* Ga₄Cu₄Zr₃ (Immm): r²SCAN shear modulus 76 GPa, Young's modulus 191 GPa
* TaHfSe (P4/nmm): r2SCAN+rVV10 magnetic moment 0.00 μB/atom
* chalcopyrite MgSiAs₂: evGW0 theoretical band gap 2.18 eV [expt.: optical gap = 1.83 eV (at an unstated temperature)]
* Al₃Ga₃Ta₂ (P4̄m2), face: (1 1 2), rich: Ga: r²SCAN surface energy of the lowest termination of (112) at the Ga-rich limit 1.37 J/m²
* Sm₃SbO₃ (C2/m): r²SCAN bulk modulus 101 GPa
* (2 1 1) RhBiSe surface (P2₁3): r²SCAN (remark: may be polar) surface energy 1.04 J/m2
* NiAl7Ru8O32 (P-1): r²SCAN volume 9.8 Å³/atom
* SbAsS3 (Pnma): DD-RSH-CAM with spin-orbit coupling theoretical excess of the least direct gap over the band gap by DD-RSH-CAM 0.10 eV
* Hf3Pd4As4 (Pm): r²SCAN density 10.61 g/cm³, energy above competing phases -14 meV/atom, cohesive energy 5.12 eV/atom, states at Fermi level 0.08 per eV per atom
* SnIn₂MgAs₄ (I4̄2m), Si-for-As substitution (SiAs): r2SCAN+rVV10, against HSE06's band edges defect's acceptor level, above the valence-band top 0.26 eV, defect's deepest level, from the nearer band edge 0.26 eV, peak of the defect's emission 0.59 eV, defect's classical barrier to capture 1.23 eV
* marokite (Mn₂CaO₄): r²SCAN magnetic moment 0.00 μB/atom
* Mg₃Ca₄ (R3̄): r²SCAN volume 32.8 Å³/atom
* WBi₆O₁₂ (R3̄): HSE06 theoretical least direct gap 3.67 eV, theoretical band gap with spin-orbit coupling 2.83 eV
* Ti2V4O9 (P-3c1): r2SCAN+rVV10 volume 10.1 Å³/atom
* MnCoO₃ (R3̄): r²SCAN magnetic moment 0.00 μB/atom [expt.: saturation moment per atom = 0.144 μB (ilmenite, extrapolated to 0 K and infinite field)]
* VNbBa₂O₆ (I4/mmm), element: V: PBEsol+U+V mean U by linear response 6.22 eV, mean V to the ligands by linear response 1.35 eV, d share of the valence-band top by PBEsol+U+V 30 %
* Ba3CoN3 (P63/m): r²SCAN shear modulus 19 GPa, Young's modulus 48 GPa
* BaLa2Mn6Si6 (I4/mmm), (001) surface: r²SCAN adsorption energy of H by r2SCAN -0.50 eV, adsorption energy of S by r2SCAN -2.20 eV, adsorption energy of H less that of S by r2SCAN 1.71 eV
* Nb₃Se₃S (P6₃/m): r²SCAN elongation of the equilibrium shape 1.12, flatness of the equilibrium shape 1, share of the equilibrium shape on its main form of face 58 %, mean surface energy of the equilibrium shape 0.71 J/m², formation energy of a 5 nm particle -0.990 eV per atom, sphericity of the equilibrium shape 0.94
* black dioptase (CuSiO₃), (101̄1) facet: r²SCAN surface energy 0.65 J/m2
* AgNi₂Nd₂ (Cmmm): r²SCAN density 8.15 g/cm³, energy above competing phases -11 meV/atom, states at Fermi level 0.81 per eV per atom
* Sc₈C₂N₃ (C2/m): r²SCAN shear modulus 89 GPa, Young's modulus 216 GPa
* Bi₃SbTe₆ (R3m): HSE06 theoretical band gap 0.78 eV
* TiIn31P32 (P-43m): r²SCAN bulk modulus 69 GPa